DFT results

Within rVV10, Eu<sub>2</sub>ZnGe<sub>2</sub>OS<sub>6</sub> [P-42<sub>1</sub>m, tetragonal] is found to have an a of 9.420 Å and a cell parameter along the c axis of 6.163 Å. As measured, it has a = 9.397, c = 6.159 Å (powder XRD).
V [Im-3m] was studied in OFR2, where its magnetic moment per atom equals 0.0 Bohr magnetons per atom.
Within revPBE, scheelite-type BaMoO4 [I41/a] is found to have a formation energy of -2.5 eV/atom. Experiment gives it a formation enthalpy of -373.8 kcal/mol (298 K).
Within HSE06+D3, BaMn<sub>2</sub>As<sub>2</sub> [I4/mmm, tetragonal] is found to have a theoretical E<sub>g</sub>^dir of 1.21 eV.
SiS2-type BeBr<sub>2</sub> was studied in PBE0, where its theoretical bandgap energy equals 7.1 eV.
Within MS2, cubic BAs (remark: without LO-TO splitting) is found to have a highest Γ-point phonon frequency of 717 cm^-1. Experimentally, BAs (F-43m) has a highest zone-centre phonon of 698 cm⁻¹ (zinc blende, single crystal, 294 K, Raman spectroscopy).
NiCO3 [R-3c] was studied in PBE0 (remark: in its own antiferromagnetic order), where its magnetic moment per atom equals 0.0 Bohr magnetons per atom.
Na<sub>2</sub>IrO<sub>3</sub> [C2/m, monoclinic] was studied in revPBE, where its spin moment per Ir atom equals 0.45 μB. As measured, Na2IrO3 (C2/m) has an ordered moment of 0.22 μB (single crystal, for Ir, single-crystal neutron diffraction).
SmAlO<sub>3</sub> perovskite was studied in PBE+D3, where its formation energy equals -3.4 eV/atom. In experiments on it, the formation enthalpy is -1790 kJ/mol (perovskite, 298 K).
β-Ga2Se3 [Cc] (on the r2SCAN structure) was studied in HSE06 with spin-orbit coupling, where its theoretical bandgap energy equals 2.0 eV. Experiment gives it a band gap of 2.28 eV (optical absorption edge).
Mg10Si3O14(OH)4 [Pnn2] was studied in HSE06+D3, where its elastic constant C<sub>33</sub> equals 307 GPa, its elastic constant C<sub>44</sub> equals 98.9 GPa and its elastic constant C<sub>66</sub> equals 99.4 GPa.
Within optB86b-vdW, KNb<sub>3</sub>O<sub>8</sub> [Cmcm, orthorhombic] is found to have an a of 3.809 Å, a lattice parameter b of 21.275 Å and a cell parameter along the c axis of 8.954 Å. Experimentally, it has a = 3.799, b = 21.16, c = 8.903 Å (diffraction, on the paper's own axes).
Heusler Ru<sub>2</sub>MnGa [Fm-3m, cubic] was studied in BEEF-vdW, where its spin moment per Mn atom equals 2.72 μB.
Within revTPSS, ZnAs<sub>2</sub> [P2<sub>1</sub>/c, monoclinic] is found to have an a of 9.276 Å, a lattice parameter b of 7.686 Å, a cell parameter along the c axis of 8.019 Å and an interaxial angle β of 102.49 deg. Measurements on ZnAs2 (P21/c) find a = 9.287, b = 7.691, c = 8.01 Å (X-ray diffraction, on the paper's own axes).
NaSi<sub>3</sub>BO<sub>8</sub> [P-1, triclinic] was studied in PBE+D3, where its isotropic modulus of rigidity equals 47.6 GPa, its isotropic modulus of elasticity E equals 117 GPa, its orientation-averaged Poisson's ratio equals 0.234, its elastic constant C<sub>11</sub> equals 215 GPa, its elastic constant C<sub>12</sub> equals 13.0 GPa and its elastic constant C<sub>13</sub> equals 48.9 GPa.
CsCl-type HfCo was studied in DFT (LDA), where its formation energy equals -0.4 eV/atom. Measurements on it find a formation enthalpy of -85.6 kJ/mol (298 K, direct synthesis calorimetry).